First-principles data

## cubic CaF₂, under biaxial strain of -1.2% in the (001) plane
PET-OMat-S+D3(BJ) (machine-learned potential) results
atomic volume: 13.4 Å³ per atom
experiment: unstrained CaF2 (Fm-3m): volume = 13.58 Å³/atom (diffraction)